DFT results

1. open-framework Si (Si24) (space group #63): GGA-PBE bulk elastic modulus 78 GPa; vs experimental value: bulk modulus 91 GPa (powder, synchrotron X-ray diffraction in a diamond anvil cell)
2. ordered Ta0.5Nb0.5P (space group #44), under biaxial strain of -0.8% in the (001) plane: GGA-PBE total energy per atom referenced to zero strain 2.563 meV/atom, average in-plane stress (tensile positive) -3.045 GPa
3. N12Ta5W5 (space group #150): GGA-PBEsol lattice parameter a 5.048 Å, unit-cell parameter c 10.56 Å, D_calc 14.19 g cm⁻³, mean nearest-neighbor separation 2.102 Å, shortest W–X distance (X in the first shell) 2.098 Å, largest W–ligand distance in the first coordination shell 2.197 Å
4. CN2Nb2Ta (space group #12), at a pressure of 8 GPa: PBE+rVV10L calculated electronic band gap 0.00 eV
5. AgRu2Ta (space group #225): GGA-PBE D_calc 13.01 g cm⁻³, mean nearest-neighbor separation 2.730 Å, lattice parameter a 6.305 Å, mean bond length between the Ta site and its 8 nearest neighbours 2.730 Å
6. Ge3HfO8 (space group #115), at a pressure of 12 GPa: GGA-PBE lattice parameter a 3.735 Å, unit-cell parameter c 9.488 Å, D_calc 6.579 g cm⁻³, mean nearest-neighbor separation 1.886 Å, mean bond length between the Ge site and its 6 nearest neighbours 1.892 Å
7. Cd2MgS2Se (space group #156): GW (G0W0@PBE) calculated smallest valence-to-conduction band gap at the same k-point 2.320 eV
8. CuNi2Sn (space group #187): RPBE DOS near E_F (about ±0.2 eV) 0.588 states/eV per atom
9. Ge2BiSbS5 (space group R3m): PBE0 (remark: doubtful: the step to a band edge, which was taken from another method's bands, may not hold here) calculated smallest valence-to-conduction band gap at the same k-point 0.672 eV
10. AuPb4Rh (space group #97), uniaxially strained by -0.8% along [110]: GGA-PBE DOS near E_F (about ±0.2 eV) 0.510 states/eV per atom, total energy per atom referenced to zero strain 0.266 meV/atom, uniaxial tensile stress (negative in compression) -0.519 GPa
11. YAlO3 (space group I4/mcm): MS2 (remark: doubtful: it includes the strain energy of another functional's geometry) enthalpy of formation -3.53 eV per atom; vs experimental value: YAlO3 (perovskite, Pnma): formation enthalpy -1813.4 kJ/mol (298 K)
12. gahnite (Al2O4Zn): MACE-MPA-0 (machine-learned potential) enthalpy of formation -2.78 eV per atom; vs experimental value: formation enthalpy -2067 kJ/mol (cubic)